Formula	Space group	System	Functional	Remark	Result	measured
α-quartz SiO2	P3221	-	LAK	doubtful: it includes the strain energy of another functional's geometry	enthalpy of formation -3.1 eV/atom	formation enthalpy -910.9 kJ/mol, or -3.147 eV/atom (low quartz (α-quartz), 298 K)
NiAgAl2	R3m	(11-20) surface, 4.3 Å film	DFT-r2SCAN	-	calculated band gap 0.0 eV	-
hafnium zirconium nitride (Hf5ZrN6)	C2/m, No. 12	(1 0 0) surface, 9.7 Å slab	DFT-r2SCAN	-	work function φ 3.5 eV	-
Mg-Cu-Zn compound MgCuZn	Imma, No. 74	Cd_Mg center, 12.5% Cd substitution	DFT-PBEsol	-	DOS within ~0.4 eV of E_F 0.251 states/eV per atom	-
Fe-Co-Mn compound Fe2CoMn2	I4mm, No. 107	neutral v_Co center, 25-atom simulation cell	DFT-PBEsol	-	DOS within ~0.4 eV of E_F 1.201 states/eV per atom; degree of spin polarisation around E_F 37.81 %; total spin moment per cell 44.83 μB; highest spin moment of any atom 2.549 μB	-
Ta2WMoS8	Pmm2	neutral Ta vacancy (site 1 of 2), 24-atom cell	r2SCAN+D3(BJ)	-	average outward displacement of the defect's nearest neighbors 0.045 angstrom; displacement d_max of the most displaced host atom 0.100 angstrom	-
Ti2Ni2SiGe	P-4m2, No. 115	-	DFT-PBEsol	-	cell volume per atom 14 Å3/atom	-
cesium aluminum sulfide (CsAlS2)	Fd-3m, No. 227	-	DFT-PBE	doubtful	directionally averaged hole effective mass (harmonic mean) 0.966 m_e	-
ordered Ga0.5Al0.5P	Pmn21, No. 31	(1 0 0) surface, 5.8 Å slab	DFT (LDA)	-	surface energy σ 1.0 J/m2	-
PbCdTe2	R-3m	(11-20) surface, 6.6 Å film	PET-OMAD-S (machine-learned potential)	-	surface energy σ 0.4 J/m2	-
Li-Au-Ga compound Li2AuGa	F-43m, No. 216	Si_Ga center, sublattice concentration 1/8	DFT-PBEsol	-	substitution energy 0.1 eV	-
WMoS2Se2	P-6m2, No. 187	-	HSE03	-	calculated width of the largest electronic gap close to E_F 0.896 eV; calculated highest occupied to lowest unoccupied eigenvalue gap 0.896 eV	WMoS2Se2 (alloy, P63/mmc): optical gap 1.74 eV (nanostructure, UV-Vis absorbance)
Nb2CN	Imm2, No. 44	(1 0 0) surface, 6.0 Å slab	DFT-PBE	-	calculated band gap 0.0 eV	-
GeSi15	Cm	neutral Si vacancy (site 12 of 15), 48-atom cell	HSE03	-	highest spin moment of any atom 0.211 μB	-
Ti3CN2	Immm	neutral N-on-C antisite, 30-atom cell, from the pure elements	DFT-PBEsol	-	ΔE_f -1.9 eV	-
Mg3Zn3Te5Se	P31m, No. 157	-	AM05	-	cell volume per atom 30 Å3/atom	-
indium aluminum sulfide (InAlS3)	R3c, No. 161	-	DFT-PBEsol	-	directionally averaged hole effective mass (harmonic mean) 0.650 m_e; polycrystalline shear modulus in the Voigt-Reuss-Hill approximation 39.61 GPa; polycrystalline Young's modulus (Hill) 103.5 GPa; elastic tensor component C11 155.0 GPa; elastic tensor component C12 73.15 GPa	-
GaInPSb	R3m, No. 160	-	DFT-PBEsol	-	unit cell dimension a 4.239 angstrom; length of lattice vector c 20.74 angstrom; mass density 5.206 g/cm3; mean nearest-neighbour distance 2.476 angstrom; minimum atomic pair distance r_min 2.354 angstrom	-
ordered Hf0.5Ti0.5O2	P21/m, No. 11	(0 1 0) surface, 7.7 Å slab	DFT-PBEsol	-	surface energy σ 0.6 J/m2	-
La2OS2	Pnma	(010) surface, 6.1 Å film	PBE+D3(BJ)	-	CBM depth below vacuum 2.6 eV	-
Ti8AlVC3N3	P3m1, No. 156	-	DFT-PBE	-	mass density 4.817 g/cm3; mean nearest-neighbour distance 2.201 angstrom; unit cell dimension a 3.011 angstrom; length of lattice vector c 23.67 angstrom; mean nearest-neighbour (NN) distance of aluminum for a coordination number of 12 2.932 angstrom; mean nearest-neighbour (NN) distance of vanadium for a coordination number of 12 2.923 angstrom	-
In3NPAs	P3m1, No. 156	O_N center, 25% O substitution	DFT-PBEsol	-	DOS within ~0.4 eV of E_F 0.122 states/eV per atom	-
rhombohedral MoB2	-	(11-20) surface, 4.5 Å slab	MACE-MPA-0 (machine-learned potential)	-	surface energy σ 2.9 J/m2	-
LuCu5	I-4m2	neutral Lu vacancy, under -2% of biaxial strain in the (001) plane, 24-atom cell, Cu-rich	BLYP	doubtful: it includes the strain energy of another functional's geometry	ΔE_f 1.3 eV	-